formula	space group	case	measured	theory	remark	result
Hf₂CSi	Pmmn	-	-	r2SCAN meta-GGA	-	density of states within about 0.2 eV of the Fermi level 0.217 states/eV per atom
B1 TaC	-	-3% uniaxial strain along [111], other dimensions held	-	DFT (PBEsol)	-	mean distance to the nearest neighbour 2.199 Å; shortest distance from Ta to its first shell of neighbours 2.199 Å; longest distance from Ta to its first shell of neighbours 2.199 Å
SnGe₇Si₄	Cm	-0.75% biaxial strain in the (010) plane	-	GFN1-xTB (tight binding)	-	energy relative to the unstrained cell 1.168 meV/atom; mean in-plane stress, positive in tension -1.023 GPa
tetragonal BaFe2As2	I4/mmm	-	-	WC	doubtful	density of states within about 0.2 eV of the Fermi level 0.665 states/eV per atom
beta-Pb3P2O8	R-3m	+3% biaxial strain in the (11-20) plane	unstrained Pb3P2O8 (low-temperature monoclinic, C2/c): density 7.43 g/cm³ (single crystal, X-ray density)	rev-vdW-DF2	-	lattice constant a 5.584 Å; lattice constant c 20.87 Å; density 7.381 g/cm³; mean distance to the nearest neighbour 1.764 Å; shortest distance from Pb to its first shell of neighbours 2.385 Å; longest distance from Pb to its first shell of neighbours 2.635 Å
SiZrO₄	I-4m2	-2.4% biaxial strain in the (001) plane	-	DFT (PBE)	-	lowest optical phonon at the zone centre (negative if imaginary) 183.3 cm⁻¹
ZnSnO3	C2/m	+4.5% uniaxial strain along [001]	ZnSnO3 (phase not stated): band gap 3.5 eV (1e+20 carriers per cm³)	PBE+D3	-	calculated band gap 0.6 eV
BaSrZr₂O₆	P4/mmm	-	-	DFT (PBEsol)	-	energy relative to the Fm-3m structure -2.68 meV/atom
NiCuAl₅	R3m	-	-	EAM (force field)	-	elastic constant C44 29.53 GPa; Poisson's ratio (Hill average) 0.329; longitudinal speed of sound in a polycrystal 5.542 km/s; transverse speed of sound in a polycrystal 2.798 km/s; elastic Debye temperature 376.4 K
MgFeGa₄O₈	F-43m	at 9 GPa	-	DFT-LDA	-	net magnetic moment 0.3 μB/atom
MoN	P6₃/mmc	+0.8% uniaxial strain along [0001]	-	r2SCAN meta-GGA	doubtful: the average over energy may be far from the value at the Fermi level itself, and can even change the other way	density of states within about 0.2 eV of the Fermi level 0.363 states/eV per atom
demicheleite-(Cl) (BiSCl)	-	+3% uniaxial strain along [001]	-	PBE+D3(BJ)	-	energy relative to the unstrained cell 0.670 meV/atom; uniaxial stress, positive in tension 0.298 GPa
LiSi₂N₃	Cmc2₁	-	optical gap 6.4 eV (the energy of exciton creation, at an unstated temperature, by diffuse reflectance)	PBEsol+D3	-	calculated band gap 5.2 eV
MoRu₂Al	Fm-3m	at 9 GPa	-	PET-OMat-S (machine-learned potential)	-	lowest optical phonon at the zone centre (negative if imaginary) 193.6 cm⁻¹
In₂GaAlN₄	Pm	+3% biaxial strain in the (010) plane	-	DFT (PBE)	-	energy relative to the unstrained cell 22.20 meV/atom; mean in-plane stress, positive in tension 8.620 GPa
Fe₃AuAlB₇	Pm	-	-	DFT (PBEsol)	-	volume 9 Å³/atom
cubic GaN	-	+2% biaxial strain in the (110) plane	unstrained GaN (zincblende, F-43m): density 6.095 g/cm³	r2SCAN meta-GGA	-	density 5.934 g/cm³; mean distance to the nearest neighbour 1.958 Å; shortest distance from N to its first shell of neighbours 1.958 Å; longest distance from N to its first shell of neighbours 1.977 Å; strain normal to the (110) plane -1.005 %
Ba2BiSbO6	Fm-3m	-	volume 15.79 Å³/atom (diffraction)	DFT (PBE)	-	volume 16 Å³/atom
SnSiO₄	Cmmm	+1.6% biaxial strain in the (001) plane	-	HSE06 hybrid DFT	-	calculated band gap 3.5 eV
SnSi₃O₈	C2	-	-	SevenNet-0 (machine-learned potential)	-	volume 17 Å³/atom
TaMnCoAl	F-43m	-	-	SevenNet-0 (machine-learned potential)	-	bulk modulus 196 GPa
CuSe	P4/nmm	-2.25% uniaxial strain along [100], other dimensions held	-	PBE+D3(BJ)	-	mean distance to the nearest neighbour 2.422 Å; shortest distance from Se to its first shell of neighbours 2.422 Å; longest distance from Se to its first shell of neighbours 2.423 Å
Co₂CuIn	P3m1	-	-	PET-OMat-S (machine-learned potential)	-	shear modulus (Hill average) 31.16 GPa; Young's modulus (Hill average) 85.81 GPa; elastic constant C11 149.1 GPa; elastic constant C12 101.4 GPa; elastic constant C13 86.72 GPa; elastic constant C33 202.0 GPa
Nb4VC5	R-3m	-1% biaxial strain in the (11-20) plane	-	RPBE	-	density of states within about 0.2 eV of the Fermi level 0.415 states/eV per atom